Simulation summary

Q: What does DFT (PBEsol) give for the calcium bismuth arsenide Ca4BiAs (I4mm)?
A: The lattice constant a is 4.649 Å, the lattice constant c is 16.30 Å, the density is 4.187 g/cm³, the mean distance to the nearest neighbour is 3.071 Å, the shortest distance from Ca to its first shell of neighbours is 3.012 Å and the longest distance from Ca to its first shell of neighbours is 3.864 Å.

Q: What does rev-vdW-DF2 give for WO2F2 (Pmc2_1) (biaxially strained by +2% in the (100) plane)?
A: The lattice constant a is 6.481 Å, the lattice constant b is 3.964 Å, the lattice constant c is 7.857 Å, the density is 4.176 g/cm³, the mean distance to the nearest neighbour is 1.815 Å and the shortest distance from W to its first shell of neighbours is 1.775 Å.

Q: What does DFT (PBEsol) give for ordered Ga0.5Al0.5N (Cm) (Cm ordering, 50% unlike pairs)?
A: The lattice constant a is 11.55 Å, the lattice constant b is 3.147 Å, the lattice constant c is 7.457 Å, the density is 4.745 g/cm³, the mean distance to the nearest neighbour is 1.905 Å and the β of the conventional cell is 105.0 °.

Task: estimate the PBE+D3(BJ) result for BiSb3SeTe5 (R3m) (biaxially strained by -2% in the (0001) plane).
Answer: lattice constant a 4.173 Å, lattice constant c 60.63 Å, density 7.036 g/cm³, mean distance to the nearest neighbour 3.007 Å, shortest distance from Te to its first shell of neighbours 2.980 Å and longest distance from Te to its first shell of neighbours 3.214 Å

Task: estimate the DFT-LDA result for ordered BaZr0.5Ti0.5O3 (P4/mmm) (+1.5% uniaxial strain parallel to [001]).
Answer: lattice constant a 4.053 Å, lattice constant c 8.187 Å, density 6.292 g/cm³, mean distance to the nearest neighbour 2.157 Å, longest distance from Ti to its first shell of neighbours 2.027 Å and mean transverse strain -0.330 %

Task: estimate the PBE+D3(BJ) result for W2MoReSe8 (Pm) (-2.4% uniaxial strain along [100]).
Answer: lattice constant a 5.772 Å, lattice constant b 3.274 Å, lattice constant c 12.78 Å, density 8.850 g/cm³, mean distance to the nearest neighbour 2.529 Å and shortest distance from Mo to its first shell of neighbours 2.486 Å

Task: estimate the PBE+U result for Rb3ErV2O8 (P-3m1).
Answer: lattice constant a 6.059 Å and lattice constant c 8.001 Å

Q: What does r²SCAN+D3(BJ) give for ordered Hf0.5Zr0.25Ti0.25S0.5Se1.5 (Cm)?
A: The lattice constant a is 25.18 Å, the lattice constant b is 3.677 Å, the lattice constant c is 6.364 Å, the density is 6.021 g/cm³, the mean distance to the nearest neighbour is 2.582 Å and the β of the conventional cell is 104.6 °.

Task: estimate the r2SCAN meta-GGA result for ordered Ge0.25Si0.75O2 (Fmm2).
Answer: lattice constant a 5.317 Å, lattice constant b 12.73 Å, lattice constant c 12.99 Å, density 2.152 g/cm³, mean distance to the nearest neighbour 1.613 Å and shortest distance from Si to its first shell of neighbours 1.595 Å

Q: What does DFT (PBE) give for a free-standing 2D crystal of ordered YCI0.5Br0.5?
A: The lattice constant a is 3.845 Å, the lattice constant b is 7.167 Å, the mean distance to the nearest neighbour is 2.219 Å, the height between the outermost atoms is 6.807 Å, the shortest distance from Br to its first shell of neighbours is 2.900 Å and the longest distance from Br to its first shell of neighbours is 3.091 Å.

Task: estimate the DFT (PBE) result for KGeBiBr2 (P-6m2) (at 1.5 GPa).
Answer: lattice constant a 4.854 Å, lattice constant c 9.062 Å, density 4.315 g/cm³, mean distance to the nearest neighbour 2.880 Å and mean distance from the Bi site to its 3 nearest neighbours 2.802 Å

Q: What does DFT (PBEsol) give for the magnesium manganese telluride MgMnTe2 (P-4m2) (remark: not the ground state)?
A: The lattice constant a is 4.495 Å, the lattice constant c is 6.301 Å, the density is 4.362 g/cm³ and the mean distance to the nearest neighbour is 2.724 Å.

Q: What does r²SCAN+D3(BJ) give for TaWSSe3 (Pm) (+3% uniaxial strain parallel to [100])?
A: The lattice constant a is 5.974 Å, the lattice constant b is 3.318 Å, the lattice constant c is 12.79 Å, the density is 8.303 g/cm³, the mean distance to the nearest neighbour is 2.501 Å and the shortest distance from W to its first shell of neighbours is 2.428 Å.

Q: What does DFT (PBEsol) give for Ge2CO6 (C2) (biaxially strained by +0.8% in the (001) plane)?
A: The lattice constant a is 7.752 Å, the lattice constant b is 4.980 Å, the lattice constant c is 5.243 Å, the density is 4.156 g/cm³, the mean distance to the nearest neighbour is 1.549 Å and the shortest distance from C to its first shell of neighbours is 1.397 Å.

Task: estimate the DFT (PBE) result for KSn4P3O12 (R3c) (biaxially strained by -1.2% in the (0001) plane).
Answer: lattice constant a 9.973 Å, lattice constant c 25.37 Å, density 3.642 g/cm³, mean distance to the nearest neighbour 1.736 Å, shortest distance from O to its first shell of neighbours 1.550 Å and longest distance from O to its first shell of neighbours 1.559 Å
Experimentally, unstrained KSn4P3O12 (R3c) has a density of 3.999 g/cm³ (X-ray density, X-ray diffraction). Experimentally, unstrained KSn4P3O12 (R3c) has a = 9.734, c = 24.475 Å (293 K, diffraction).

Q: What does DFT (PBEsol) give for NbAsP (Cm) (at 8 GPa)?
A: The lattice constant a is 8.995 Å, the lattice constant b is 3.241 Å, the lattice constant c is 13.17 Å, the density is 6.932 g/cm³, the mean distance to the nearest neighbour is 2.475 Å and the shortest distance from Nb to its first shell of neighbours is 2.516 Å.

Q: What does DFT (PBEsol) give for the lithium gold fluoride LiAuF6 (R-3) (biaxially strained by -1.6% in the (0001) plane)?
A: The lattice constant a is 4.990 Å, the lattice constant c is 13.80 Å, the density is 5.321 g/cm³, the mean distance to the nearest neighbour is 1.927 Å, the shortest distance from F to its first shell of neighbours is 1.911 Å and the longest distance from F to its first shell of neighbours is 2.039 Å.
Experiment gives unstrained LiAuF6 (R-3) a = 4.995, c = 13.704 Å.

Q: What does DFT (PBEsol) give for ordered Ba2MgInSi1.5Ge0.5 (Fmm2) (-1% uniaxial strain parallel to [001])?
A: The lattice constant a is 9.169 Å, the lattice constant b is 9.897 Å, the lattice constant c is 15.67 Å, the density is 4.599 g/cm³, the mean distance to the nearest neighbour is 2.933 Å and the shortest distance from Ba to its first shell of neighbours is 3.580 Å.

Q: What does DFT (PBE) give for ordered PtNiGe0.5Si1.5 (Pm) (+1.5% uniaxial strain parallel to [100])?
A: The lattice constant a is 5.534 Å, the lattice constant b is 3.480 Å, the lattice constant c is 5.921 Å, the density is 9.676 g/cm³, the mean distance to the nearest neighbour is 2.351 Å and the shortest distance from Ni to its first shell of neighbours is 2.322 Å.

Task: estimate the DFT (PBE) result for ordered Mg0.25Cd0.5Zn0.25Se (I-4) (biaxially strained by +1.2% in the (001) plane).
Answer: lattice constant a 6.104 Å, lattice constant c 11.85 Å, density 4.742 g/cm³, mean distance to the nearest neighbour 2.560 Å, shortest distance from Mg to its first shell of neighbours 2.597 Å and longest distance from Mg to its first shell of neighbours 2.597 Å

Q: What does DFT (PBE) give for the nickel gold cadmium germanide Ni2Au2CdGe (P-6m2)?
A: The lattice constant a is 4.405 Å, the lattice constant c is 5.561 Å, the density is 12.38 g/cm³ and the mean distance to the nearest neighbour is 2.619 Å.

Task: estimate the DFT (PBE) result for the samarium iron nickel boride Sm2Fe4NiB4 (C2/m).
Answer: lattice constant a 9.923 Å, lattice constant b 4.925 Å, lattice constant c 6.979 Å and β of the conventional cell 126.6 °

Q: What does DFT (PBE) give for the silver copper bromide AgCuBr2 (R3m) (+2.25% uniaxial strain parallel to [0001])?
A: The lattice constant a is 4.137 Å, the lattice constant c is 21.91 Å, the density is 5.080 g/cm³, the mean distance to the nearest neighbour is 2.535 Å, the shortest distance from Ag to its first shell of neighbours is 2.691 Å and the longest distance from Ag to its first shell of neighbours is 2.737 Å.

Q: What does DFT (PBE) give for HfWTi3C5 (R3m) (-1% biaxial strain in the (0001) plane)?
A: The lattice constant a is 3.083 Å, the lattice constant c is 38.42 Å, the density is 8.914 g/cm³, the mean distance to the nearest neighbour is 2.180 Å, the shortest distance from C to its first shell of neighbours is 2.165 Å and the longest distance from C to its first shell of neighbours is 2.281 Å.

Task: estimate the DFT (PBE) result for monoclinic ZrO2 (P21/c).
Answer: lattice constant a 5.190 Å, lattice constant b 5.242 Å, lattice constant c 5.378 Å, density 5.675 g/cm³, mean distance to the nearest neighbour 2.094 Å and β of the conventional cell 99.68 °
Experimentally, it has a = 5.147, b = 5.204, c = 5.313 Å (X-ray powder diffraction, on the paper's own axes) and a density of 5.82 g/cm³ (baddeleyite, mineral).

Task: estimate the DFT (PBE) result for Co2Ge (Pnma).
Answer: lattice constant a 5.035 Å, lattice constant b 3.827 Å, lattice constant c 7.217 Å, density 9.098 g/cm³ and mean distance to the nearest neighbour 2.372 Å
In experiments on it, a = 5.02, b = 3.82, c = 7.26 Å (orthorhombic Co2Si-type, XRD, on the paper's own axes). In experiments on Co2Ge (hexagonal, P63/mmc), the density is 8.91 g/cm³ (theoretical).

Q: What does DFT (PBEsol) give for the cobalt nickel silicide CoNiSi2 (Pmn2_1)?
A: The lattice constant a is 3.135 Å, the lattice constant b is 5.169 Å, the lattice constant c is 5.726 Å, the density is 6.222 g/cm³ and the mean distance to the nearest neighbour is 2.256 Å.

Task: estimate the DFT-LDA result for ordered Ta0.5Nb0.5MoNi6 (Pmm2) (biaxially strained by -2.25% in the (001) plane).
Answer: lattice constant a 4.850 Å, lattice constant b 8.127 Å, lattice constant c 4.500 Å, density 10.95 g/cm³, mean distance to the nearest neighbour 2.407 Å and shortest distance from Ta to its first shell of neighbours 2.426 Å

Q: What does DFT (PBEsol) give for the cobalt boride Co4B3 (C2/c)?
A: The lattice constant a is 6.239 Å, the lattice constant b is 4.847 Å, the lattice constant c is 7.569 Å, the density is 7.920 g/cm³, the mean distance to the nearest neighbour is 1.946 Å and the β of the conventional cell is 100.7 °.

Q: What does DFT (PBE) give for NbCrCN (P3m1) (biaxially strained by +3% in the (11-20) plane)?
A: The lattice constant a is 2.908 Å, the lattice constant c is 5.689 Å, the density is 6.983 g/cm³, the mean distance to the nearest neighbour is 2.117 Å, the shortest distance from Cr to its first shell of neighbours is 2.065 Å and the longest distance from Cr to its first shell of neighbours is 2.149 Å.

Task: estimate the DFT (PBEsol) result for a free-standing 2D crystal of niobium molybdenum selenide NbMoSe4.
Answer: lattice constant a 3.351 Å, lattice constant b 5.804 Å, mean distance to the nearest neighbour 2.538 Å and height between the outermost atoms 3.359 Å

Q: What does DFT (PBE) give for chalcopyrite AgAlTe2 (biaxially strained by -0.8% in the (001) plane)?
A: The lattice constant a is 6.357 Å, the lattice constant c is 12.37 Å, the density is 5.182 g/cm³, the mean distance to the nearest neighbour is 2.694 Å, the shortest distance from Te to its first shell of neighbours is 2.658 Å and the longest distance from Te to its first shell of neighbours is 2.802 Å.
When unstrained AgAlTe2 (chalcopyrite, I-42d) is measured, a = 6.309, c = 11.85 Å (298 K).